Simulation summary

orthorhombic CuLa₃N (Pnma, No. 62) / DFT (r2SCAN) / reflection dip wavelength λ_dip 400 nm / reflectance at the local minimum of the reflection spectrum 30 %
monoclinic Mn₂V₂O₇ (manganese pyrovanadate) (P2₁/c, No. 14) / hybrid DFT (HSE06) / calculated Eg 2.67 eV [experiment: Mn2V2O7 (beta, monoclinic thortveitite-like, C2/m): band gap = 1.75 eV (powder, UV-vis diffuse reflectance)]
tetragonal CuNbSi (P4/nmm, No. 129) / DFT (r2SCAN) / reflection dip wavelength λ_dip 480 nm / reflectance at the local minimum of the reflection spectrum 47 %
triclinic KEuSO₄F (P1̄, No. 2) / r2SCAN shifted to the HSE06 gap / direct absorption onset at α = 1 μm⁻¹ 4.06 eV / calculated absorption onset energy minus bandgap 0.90 eV / direct absorption onset at α = 10 μm⁻¹ 4.29 eV / direct absorption coefficient at 589 nm 0.00 per μm / theoretical maximum power conversion efficiency of a 0.5 μm thick solar cell from direct absorption 0.4 %
monoclinic AlY₄SeS₂ (P2/m, No. 10) / DFT (r2SCAN) / L* 70 / a* 3 / CIE 1976 b* coordinate 4 / CIELAB chroma C* 5
monoclinic Sr₂GaTaO₆ (strontium gallium tantalate) (C2/m, No. 12) / DFT (r2SCAN) / nearest-neighbour bond length d(Ga–O) 1.98 Å / nearest-neighbour bond length d(Ta–O) 1.98 Å / nearest-neighbour bond length d(Sr–O) 2.59 Å
tetragonal MoNb₂Ta (P4/mmm, No. 123) / DFT (r2SCAN) / DOS at the Fermi level (SOC included) 1.04 per eV per atom
monoclinic Pd₄SrBa₈ (C2/m, No. 12) / DFT (r2SCAN) / bulk modulus K 16 GPa
monoclinic MgO₂F₂ (C2/m, No. 12) / r2SCAN+rVV10 / distance to the convex hull 81 meV per atom / cohesive energy of the solid 4.13 eV per atom / density 2.40 g cm⁻³
La3Pt4Ge4 (Immm) / DFT (r2SCAN) / mean atomic volume 21.4 Å³/atom
tetragonal GdEu₂SbO₆ (I4/m, No. 87) / DFT (r2SCAN) / distance to the convex hull 104 meV per atom / cohesive energy of the solid 5.63 eV per atom / density 7.89 g cm⁻³ / ΔHf (incl. SOC) -2.822 eV per atom
orthorhombic CuTiP (Pnma, No. 62) / DFT (r2SCAN) / L* 72 / a* 2 / CIE 1976 b* coordinate 1 / CIELAB chroma C* 2